First-principles data

Within the bands' velocities (r2SCAN, with PBEsol's spin-orbit correction), Zr<sub>10</sub>In<sub>3</sub>Bi<sub>3</sub> (P-62m, #189) is found to have a plasma energy in r2SCAN of 2.24 eV. BiMnVO<sub>5</sub> (P-1, #2) was studied in Boltzmann equation in r2SCAN+U (remark: without scattering by spins), where its ratio of the best direction's lattice thermal conductivity to the worst's at 300 K by the Boltzmann equation in r2SCAN+U equals 1.64, its lattice thermal conductivity in its worst direction at 300 K by the Boltzmann equation in r2SCAN+U equals 2.37 W/(m K) and its mean lattice thermal conductivity in r2SCAN+U at 300 K equals 3.27 W/(m K). Within HSE, Cu4TiTe4 (P-43m) (temperature: 300) is found to have a lattice thermal conductivity in its best direction at 300 K by the Boltzmann equation in HSE06 of 3.37 W/(m K), a mean lattice thermal conductivity with one isotope of each element at 300 K by the Boltzmann equation in HSE06 of 3.39 W/(m K), a share of the heat-carrying phonons' scattering that is by four-phonon collisions at 300 K by the Boltzmann equation in HSE06 of 13.4 %, a free path beyond which half of the heat is carried at 300 K by the Boltzmann equation in HSE06 of 86.4 nm, a lattice thermal conductivity along a at 300 K by the Boltzmann equation in HSE06 of 3.37 W/(m K) and a lattice thermal conductivity along b at 300 K by the Boltzmann equation in HSE06 of 3.37 W/(m K). The (111) surface plane of HgIn<sub>4</sub>Te<sub>3</sub> (P2/c, #13) was studied in r2SCAN+rVV10, where its surface energy equals 0.4 J/m². Within HSEsol, In<sub>6</sub>WO<sub>12</sub> (R-3, #148) is found to have a calculated least direct gap of 3.83 eV, a calculated band gap with spin-orbit coupling of 3.82 eV, a density of 7.77 g/cm³ and an energy above competing phases of 11 meV/atom. L10 MnGa (P4/mmm) was studied in r²SCAN, where its bulk modulus equals 101 GPa. Within r2SCAN+U, with PBEsol+U's ε∞, Mn<sub>2</sub>InW<sub>3</sub>Se<sub>8</sub> (Cm, #8) is found to have a highest vibration at Γ, with the longitudinal shift of 242 cm⁻¹ and a largest principal refractive index of 2.79. Within HSE06+D3, gallium dichloride (Pnna, #52) is found to have a calculated least direct gap of 4.81 eV, a density of 2.86 g/cm³ and an energy above competing phases of -25 meV/atom. Experiment gives it a density of 2.74 g/cm³. Within r2SCAN+rVV10, Bi3Se2S2 (C2/m) is found to have a density of 6.86 g/cm³, an energy above competing phases of 133 meV/atom, a cohesive energy of 3.01 eV/atom and a states at Fermi level of 0.378 per eV per atom. Within r²SCAN, K<sub>2</sub>AgAu (Amm2, #38) is found to have a volume of 34 Å³ per atom. Within r2SCAN+U, palladium selenate (C2/c, #15) is found to have a density of 4.49 g/cm³ and an energy above competing phases of 77 meV/atom. Within r²SCAN, Hf5Zr2N2 (C2/m) is found to have an energy of formation of -0.8 eV per atom. TaNbO<sub>4</sub> (C2/m, #12) was studied in r²SCAN, where its density equals 6.90 g/cm³, its energy above competing phases equals 58 meV/atom and its cohesive energy equals 7.11 eV/atom. Within r2SCAN+rVV10, ScSbSe<sub>3</sub> (R3m, #160) is found to have a static permittivity of 39. Within AMSET without the carriers' screening of phonons (r2SCAN's bands fitted to HSE06's, with spin-orbit coupling), InGa<sub>2</sub>N<sub>3</sub> (Cmc2<sub>1</sub>, #36) is found to have a mobility of electrons at 900 K by AMSET of 94 cm²/(V s), a peak power factor with electrons at 900 K by AMSET of 5.3 μW/(cm K²), a Seebeck coefficient with 10¹⁹ electrons per cm³ at 900 K by AMSET of -204 μV/K, a peak figure of merit with electrons at 900 K for an assumed lattice of 0.35, a mobility of electrons at 900 K by AMSET along the second-best axis of 92 cm²/(V s) and a rate at which polar phonons scatter electrons in the pure crystal at 900 K of 93.2 per ps. Within Boltzmann equation in r2SCAN, Cd<sub>2</sub>SiS<sub>4</sub> (I-42m, #121) is found to have a mean lattice thermal conductivity at 300 K by the Boltzmann equation in r2SCAN of 4.30 W/(m K), a lattice thermal conductivity in its worst direction at 300 K by the Boltzmann equation in r2SCAN of 3.74 W/(m K), a ratio of the best direction's lattice thermal conductivity to the worst's at 300 K by the Boltzmann equation in r2SCAN of 1.45, a mean width of the phonons, as a share of their frequency, at 300 K by the Boltzmann equation in r2SCAN of 1.86 % and a share of the lattice thermal conductivity that is tunnelling between modes at 300 K by the Boltzmann equation in r2SCAN of 1.57 %. The (001) surface of CdSbSe2Cl (C2/m) was studied in r2SCAN+rVV10, where its surface energy equals 0.3 J/m². MgHgCd<sub>2</sub>Se<sub>4</sub> (I-42m, #121) was studied in r²SCAN, where its volume equals 28 Å³ per atom. Within phonons alone in r2SCAN, at 300 K, CaY (R-3m, #166) is found to have a mean free path of electrons at 300 K in r2SCAN, with any correction for spin-orbit coupling of 4.4 nm and a phonon-limited resistivity at 300 K in r2SCAN, with any correction for spin-orbit coupling of 96.24 μΩ cm. Ag<sub>2</sub>GaAlS<sub>4</sub> (I-4, #82) (temperature: 300) was studied in HSE, where its lattice thermal conductivity along c at 300 K by the Boltzmann equation in HSE06 equals 1.15 W/(m K). BiCd4O(BO3)3 (Cm) was studied in HSE, where its calculated least direct gap equals 4.20 eV. Within r2SCAN+rVV10, the (110) surface plane of Ta<sub>2</sub>MnB<sub>2</sub> (P4/mbm, #127) is found to have a surface energy of 3.8 J/m². The (10-12) surface plane of Sc<sub>5</sub>Pb<sub>3</sub> (P6<sub>3</sub>/mcm, #193) was studied in r²SCAN, where its surface energy equals 1.0 J/m². Within HSE, Cu<sub>2</sub>HgGeSeS<sub>3</sub> (Cm, #8) is found to have an energy of formation of -0.4 eV per atom. Within G0W0@PBEsol, ScTi4N4 (I4/m) (start: PBEsol) is found to have a lifetime of electrons at 2 eV by G0W0 from PBEsol of 4.6 fs, an inelastic mean free path of electrons at 2 eV by G0W0 from PBEsol of 0.82 nm, a lifetime of holes at 2 eV by G0W0 from PBEsol of 4.4 fs, an inelastic mean free path of holes at 2 eV by G0W0 from PBEsol of 1.2 nm and an inelastic mean free path of electrons at 5 eV by G0W0 from PBEsol of 0.3 nm. Sc<sub>5</sub>Se<sub>4</sub>S (R-3m, #166) was studied in r²SCAN, where its ratio of the second-greatest to the greatest of the three principal plasma energies equals 1, its share of sunlight that a flat surface absorbs equals 42 %, its transmittance of daylight through a film 200 nm thick equals 0.00 %, its plasmonic quality −ε1/ε2 at 555 nm equals 0.59, its reflectance at 555 nm equals 45 % and its contrast of the reflectance between polarisations at 555 nm equals 1 points. The (001) surface plane of SrLaCuS<sub>3</sub> (Pnma, #62) was studied in r²SCAN, where its surface energy equals 0.7 J/m². Within r²SCAN, Bi<sub>3</sub>AsTe<sub>6</sub> (R3m, #160) (remark: without spin-orbit coupling) is found to have a calculated band gap of 0.6 eV. The (123) surface plane of Ti<sub>6</sub>TaRh<sub>5</sub> (Immm, #71) was studied in r²SCAN, where its work function equals 4.4 eV. Within r²SCAN, Mg<sub>2</sub>NbN<sub>3</sub> (Cmc2<sub>1</sub>, #36) is found to have a bulk modulus of 125 GPa. La4310 (Cmce, #64) was studied in r²SCAN, where its volume equals 12 Å³ per atom. Experimentally, La4Ni3O10 (Cmce) has a volume of 12.16 Å³/atom (diffraction). The (312) surface plane of La<sub>5</sub>Pt<sub>2</sub> (C2/c, #15) was studied in r²SCAN, where its work function equals 2.9 eV.